Simulation summary

ScHf2Pt2 [P4/mbm, tetragonal] was studied in DFT (PBEsol), where its density of states within about 0.4 eV of the Fermi energy equals 0.920 states/eV per atom.
The neutral point defect V_{Zn} (next to 2 Rh and 10 Zn) in RhZn7 [Fm-3m, cubic] (supercell size: 32 atoms) was studied in mBEEF, where its density of states within about 0.4 eV of the Fermi energy equals 0.349 states/eV per atom.
Within DFT (PBEsol), orthorhombic TmMnO3 is found to have a density of states within about 0.4 eV of the Fermi energy of 1.349 states/eV per atom, a spin polarisation near the Fermi level of -76.29 % and a highest spin moment of any atom of 2.723 μ_B. In experiments on TmMnO3 (Pnma), the ordered moment is 3.75 μB (orthorhombic perovskite, for Mn, 2 K, neutron powder diffraction).
The (10-10) face of PbSnPo2 [R-3m, rhombohedral] (film thickness 8.0 Å) was studied in hybrid DFT (HSE06), where its calculated energy gap equals 0.87 eV.
LiAg2PSe4 [I-42m] was studied in PET-OMAD-S (machine-learned potential), where its K_0 equals 42 GPa.
Within r2SCAN+SOC, YPdZnGe2 [I-4m2, tetragonal] is found to have a density of states within about 0.4 eV of the Fermi energy of 0.207 states/eV per atom.
Within HISS, Mg3Zn2In [P4/mmm, tetragonal] is found to have a calculated energy gap of 0.00 eV.
The (101) face of Pt4NiAu [P4/mmm, tetragonal] (film thickness 10.7 Å) was studied in hybrid DFT (HSE06), where its calculated energy gap equals 0.00 eV.
Fe6CrMo2Mn3 [Immm, orthorhombic] was studied in DFT (r2SCAN) (remark: doubtful), where its energy relative to the composition-weighted average of Fe2CrMn and Fe2MoMn in their Fm-3m forms equals 6.467 meV atom⁻¹, its polycrystalline Poisson's ratio ν (Hill average) equals 0.323, its longitudinal sound velocity v_l (polycrystalline) equals 4.728 km/s, its S-wave velocity of the polycrystalline material equals 2.418 km/s and its elastic-constant Debye temperature T_D equals 347.9 K.
Within DFT (r2SCAN), the neutral point defect v_{Si} in TaVSi2As2 [P4mm, tetragonal] (supercell size: 24 atoms) is found to have a mean radial displacement of the defect's first coordination shell (positive outward) of -0.019 Å and a max. displacement of host atoms of 0.086 Å.
The point defect Ti_{Sc} in Sc2SbBi [P63/mmc, hexagonal] (substitution level 1/16) was studied in hybrid DFT (HSE06) (remark: doubtful: it includes the strain energy of another functional's geometry), where its energy of substitution equals 1.66 eV.
Cs3HSe2O8 [C2/m] was studied in hybrid DFT (HSE06) (remark: doubtful: the cell's symmetry or starting geometry may have kept it from a lower structure), where its calculated widest gap in the density of states around E_F equals 6.104 eV and its calculated energy gap between occupied and unoccupied states equals 6.104 eV.
Ir3PtAl4 [Pmmm] was studied in r2SCAN+SOC, where its density of states within about 0.4 eV of the Fermi energy equals 0.237 states/eV per atom.
Within DFT (r2SCAN), the point defect Ga_{Al} (4-fold site) in Ba5Al5Sn [P-6m2, hexagonal] (substitution level 1/20) is found to have an energy of substitution of -0.32 eV.
Within hybrid DFT (HSE06), InGa5As6 [P-4m2, tetragonal] is found to have a calculated widest gap in the density of states around E_F of 1.142 eV and a calculated energy gap between occupied and unoccupied states of 1.142 eV.
Within vdW-DF-C09, the point defect Ir_{Sn} in D019 Ti3Sn [P63/mmc, hexagonal] (substitution level 1/6) is found to have a density of states within about 0.4 eV of the Fermi energy of 1.244 states/eV per atom.
The (100) face of LaTiGe [P4/nmm, tetragonal] (film thickness 6.2 Å) was studied in HSE12s, where its density of states within about 0.2 eV of the Fermi energy equals 0.550 states/eV per atom, its spin polarisation near the Fermi level equals -21.14 % and its highest spin moment of any atom equals 1.179 μ_B.
The point defect Ca_{Pt} (4-fold site) in Pt2Si [P31m, trigonal] (substitution level 1/18) was studied in DFT (r2SCAN), where its density of states within about 0.4 eV of the Fermi energy equals 0.289 states/eV per atom.
The (010) surface of Hf2WIrO8 [Cmm2] (10.2 Å film) was studied in hybrid DFT (HSE06), where its WF equals 4.40 eV.
Within DFT-LDA, the point defect Sn_{Fe} in Rb3FeO3 [C2/m, monoclinic] (substitution level 1/6) is found to have a M_tot per cell of 4 μ_B and a highest spin moment of any atom of 3.785 μ_B.
A sheet of VPtSe4 [C2/m] (2 layers) was studied in r2SCAN+D3(BJ), where its ionisation energy equals 5.37 eV.
Zn substituting for Ag (site 2 of 4) in Ag4Al7 [P1] (1 in 12) was studied in DFT (r2SCAN), where its a-axis lattice constant equals 3.990 Å, its length of lattice vector b equals 6.440 Å, its cell parameter along the c axis equals 7.473 Å, its ⟨d⟩ from the doped site to its 12 NNs equals 2.835 Å and its change in cell volume per atom equals -0.444 %.
Ag substituting for Ir (site 2 of 3) in W2Ir5Pt [Amm2] (1 in 20) was studied in r2SCAN+SOC, where its density of states within about 0.4 eV of the Fermi energy equals 0.662 states/eV per atom.
Within DFT (r2SCAN), LuScNb2Si2 [P4mm, tetragonal] is found to have an atomic volume of 19.2 Å3/atom.